Calculated properties

r2SCAN meta-GGA gives tetragonal Ti₅Co₈Rh₂In₅ (I4/mmm) a net magnetization of 0.00 μB per atom. r2SCAN meta-GGA predicts that tetragonal Sr₅O₃ (P4/nmm) has a net magnetization of 0.00 μB per atom. r2SCAN meta-GGA gives monoclinic V₂AuGe (C2/c) a net magnetization of 0.00 μB per atom. r²SCAN+rVV10 predicts that Mg2HfAs (Pm) has a net magnetization of 0.00 μB per atom. r2SCAN meta-GGA gives orthorhombic Ca₂La₃Ge₅ (Cmcm) (remark: the magnetic order is undecided) a net magnetization of 0.02 μB per atom. r2SCAN meta-GGA predicts that cubic ReN₂ (rhenium dinitride) (Fd3̄m) has a net magnetization of 0.00 μB per atom. r2SCAN meta-GGA gives C40 vanadium disilicide (remark: the magnetic order is undecided) a net magnetization of 0.06 μB per atom. r2SCAN meta-GGA predicts that tetragonal Ti₈Co₂CuC₈ (P4/nmm) has a net magnetization of 0.00 μB per atom. r2SCAN meta-GGA gives monoclinic SrNiAg (P2₁/m) (remark: the magnetic order is undecided) a net magnetization of 0.20 μB per atom. r2SCAN meta-GGA gives rhombohedral ZnMo₃O₇ (R3) a net magnetization of 0.00 μB per atom. r2SCAN meta-GGA gives orthorhombic Sc₄BN₅ (Cmc2₁) a net magnetization of 0.00 μB per atom. r²SCAN+rVV10 predicts that BiSnCl5 (Pca21) has a net magnetization of 0.00 μB per atom. r2SCAN meta-GGA gives Zn2MoO5 (P21/m) a net magnetization of 0.00 μB per atom. r2SCAN meta-GGA gives tetragonal Zr₂VSi (P4/n) a net magnetization of 0.00 μB per atom. r²SCAN+rVV10 predicts that trigonal LaIrCl (P3̄m1) has a net magnetization of 0.00 μB per atom. r2SCAN meta-GGA predicts that trigonal Mn₂Pd₂GaGe (P3̄m1) has a net magnetization of 1.31 μB per atom. r²SCAN+U gives rhombohedral NiCrO₃ (R3c) a net magnetization of 0.80 μB per atom. r2SCAN meta-GGA gives tetragonal Ba₂SrGe₂ (P4/mbm) a net magnetization of 0.00 μB per atom. r²SCAN+rVV10 gives tetragonal Cs₂Mn₄BeP₄ (P4̄m2) a net magnetization of 0.00 μB per atom. r²SCAN+rVV10 predicts that triclinic Sc₂ZrSiP₂S₁₂ (P1̄) has a net magnetization of 0.00 μB per atom. r²SCAN+rVV10 predicts that Mg4HgO5 (I4/m) has a net magnetization of 0.00 μB per atom. r2SCAN meta-GGA predicts that orthorhombic SrCa₂BiN₃ (Cmmm) has a net magnetization of 0.00 μB per atom. HSE06 hybrid DFT predicts that orthorhombic ZnBeSiO₄ (I2₁2₁2₁) has a net magnetization of 0.00 μB per atom. r2SCAN meta-GGA gives tetragonal PtAlNbO₆ (P4̄2₁m) a net magnetization of 0.00 μB per atom. r²SCANh predicts that monoclinic TaNb₂N₅ (C2/m) has a net magnetization of 0.00 μB per atom. r²SCAN+rVV10 predicts that triclinic Zn₃NiTe₅ (P1) has a net magnetization of 0.00 μB per atom. GGA-PBEsol predicts that tetragonal Fe₅SiB₂ (I4/mcm) has a net magnetization of 0.97 μB per atom. Measurements on it find a saturation moment per atom of 1.133 μB (tetragonal Cr5B3 type, ceramic, 5 K, SQUID magnetometry). r2SCAN meta-GGA predicts that Cu2RhTiO6 (Ibca) has a net magnetization of 0.00 μB per atom. r²SCAN+rVV10 gives IrZn2Sb (P42nm) a net magnetization of 0.00 μB per atom. HSEsol gives orthorhombic Rb₂ZnSb₂Te₅ (Pnma) a net magnetization of 0.00 μB per atom. r2SCAN meta-GGA gives hexagonal Y₇B₃ (P6₃mc) a net magnetization of 0.20 μB per atom. r²SCAN+rVV10 gives trigonal RuIrTeO₆ (P312) a net magnetization of 0.11 μB per atom.